Computed values

We ran SevenNet-0+D3(BJ) (machine-learned potential) on AlN and found that its volume is 10.4 Å³ per atom. When it is measured, the volume is 10.43 Å³/atom (diffraction).
We ran PET-OMat-S (machine-learned potential) on tetragonal SrTiO3 (space group I4/mcm) (-1.2% biaxial strain in the (001) plane) and found that its volume is 12.0 Å³ per atom. When unstrained SrTiO3 (I4/mcm) is measured, the volume is 11.84 Å³/atom (diffraction).
When Ba2TiSnO6 (space group P4/mmm) (at 6 GPa) is calculated with DFT-PBE, the volume is 13.3 Å³ per atom.
When ordered In$_{0.5}$Ga$_{0.5}$P$_{0.5}$Sb$_{0.5}$ (space group P3m1, no. 156) (ε$_{biax}$ = -1% in the (0001) plane) is calculated with DFT-PBE, the volume is 27.9 Å³ per atom.
When MoReTe$_4$ (space group P-6m2, no. 187) is calculated with DFT (LDA), the volume is 23.9 Å³ per atom.
We ran revPBE+D3 on CdZn$_2$Te$_3$ (space group C222$_1$, no. 20) and found that its volume is 31.0 Å³ per atom.
When rock-salt TaN is calculated with DFT (LDA), the volume is 10.4 Å³ per atom. In experiments on TaN (P6/mmm), the volume is 11.28 Å³/atom (diffraction).
When SnSi11 (space group Cm) is calculated with SevenNet-l3i5 (machine-learned potential), the volume is 21.5 Å³ per atom.
We ran DFT (LDA) on CaCdSn (space group P-62m, no. 189) and found that its volume is 24.6 Å³ per atom.
When Ni$_3$Fe (space group I4/mmm, no. 139) (+1.5% [110] uniaxial strain) is calculated with DFT-PBE, the volume is 11.2 Å³ per atom. Measurements on unstrained Ni3Fe (Pm-3m) find a volume of 11.14 Å³/atom (diffraction).
When V$_8$CP (space group P4/mmm, no. 123) (pressure: 6 GPa) is calculated with DFT (LDA), the volume is 13.0 Å³ per atom.
When ordered Zn$_{0.5}$Cd$_{0.5}$Te (space group P-4m2, no. 115) (ε$_{biax}$ = +2.4% in the (001) plane) is calculated with PET-OMat-S (machine-learned potential), the volume is 33.4 Å³ per atom.
When NbZrTaO$_6$ (space group P3m1, no. 156) is calculated with DFT-PBE, the volume is 10.7 Å³ per atom.
When Ni$_2$MnGa (space group Fm-3m, no. 225) (ε$_{biax}$ = +0.5% in the (001) plane) is calculated with PET-OMat-S (machine-learned potential), the volume is 12.1 Å³ per atom.
When klockmannite CuSe (space group P63/mmc) is calculated with WC, the volume is 20.1 Å³ per atom. In the lab, it shows a volume of 19.31 Å³/atom (diffraction).
When ScB$_3$N$_4$ (space group Imm2, no. 44) (pressure: 3 GPa) is calculated with rVV10, the volume is 9.4 Å³ per atom.
When TaGe (space group P6$_3$/mmc, no. 194) is calculated with DFT-PBE, the volume is 22.3 Å³ per atom.
When 6H-SiC (space group P63mc) (started as P63mc (form 2)) is calculated with PET-OMAD-S (machine-learned potential), the volume is 10.3 Å³ per atom. Experiment gives it a volume of 10.36 Å³/atom (6-layer polytype, diffraction).
We ran DFT-r2SCAN on ordered Zn$_{0.5}$Cd$_{0.5}$In$_2$Se$_4$ (space group C2, no. 5) and found that its volume is 28.4 Å³ per atom.
We ran DFT-r2SCAN on SnSrHf2O6 (space group P4/mmm) and found that its volume is 13.8 Å³ per atom.
When InAl4N5 (space group R-3m) (-2.25% biaxial strain in the (0001) plane) is calculated with SevenNet-l3i5 (machine-learned potential), the volume is 9.0 Å³ per atom.
We ran DFT-PBE on CoPt$_4$Al$_7$ (space group P2/m, no. 10) (pressure: 4 GPa) and found that its volume is 16.6 Å³ per atom.
We ran DFT-PBE on RuCo (space group C2/m, no. 12) and found that its volume is 12.3 Å³ per atom.
When ordered In$_{0.5}$Ga$_{0.5}$As (space group P1, no. 1) is calculated with DFT-PBE, the volume is 26.6 Å³ per atom.
We ran PBE+D3(BJ) on In4AlGaSe3S3 (space group Cm) (-1% biaxial strain in the (001) plane) and found that its volume is 23.7 Å³ per atom.
When ordered ZnS$_{0.75}$Se$_{0.25}$ (space group Pm, no. 6) is calculated with Stillinger-Weber (force field), the volume is 20.7 Å³ per atom.
When Eu$_{12}$Rh$_5$Sb (space group Immm, no. 71) is calculated with PBE+U, the volume is 30.5 Å³ per atom.
When Sc2Li2Sn (space group P4/mbm) is calculated with DFT-r2SCAN, the volume is 20.2 Å³ per atom.
When W (ε$_{biax}$ = -1% in the (001) plane) is calculated with DFT-PBEsol, the volume is 15.5 Å³ per atom. In experiments on unstrained W (Im-3m), the volume is 15.85 Å³/atom (diffraction).
When Zn$_5$HgSe$_2$Te$_4$ (space group P3m1, no. 156) is calculated with Stillinger-Weber (force field), the volume is 27.2 Å³ per atom.
When ZnSn$_2$O$_3$ (space group P4/nmm, no. 129) is calculated with DFT (LDA), the volume is 16.4 Å³ per atom.
When AuCuSn$_2$ (space group P3m1, no. 156) (+1% [0001] uniaxial strain) is calculated with DFT (LDA), the volume is 19.9 Å³ per atom.